DFT results

Hf2MnFeRu4 (space group I4/mmm)
functional: HSE06
computed bandgap energy: 0.00 eV

In3Al3NP5 (space group P3m1), at 4.5 GPa
functional: HISS
computed bandgap energy: 0.72 eV

LiZnNO4 (space group I-4)
functional: HSE06
computed bandgap energy: 6.38 eV

zinc metavanadate (space group C2), +5.4% shear strain between [010] and [001]
functional: N12-SX
computed bandgap energy: 4.04 eV
measured: unstrained ZnV2O6 (C2/m): band gap 2.09 eV (powder, diffuse reflectance)

ZrSn2S4Se2 (space group Cm), +1.5% biaxial strain in the (010) plane
functional: HSE06+D3(BJ)
computed bandgap energy: 0.97 eV

MgHg4SeTe4 (space group Imm2)
functional: PBEsol
computed bandgap energy: 0.00 eV

zinc diarsenide (space group I4122), on the lattice of CdAs2
functional: M11
computed bandgap energy: 4.73 eV
measured: unstrained ZnAs2 (P21/c): band gap 0.92 eV

MgIn2SnN4 (space group I-42m), on the lattice of MgGa2SnN4
functional: evGW0@r²SCAN
computed bandgap energy: 1.89 eV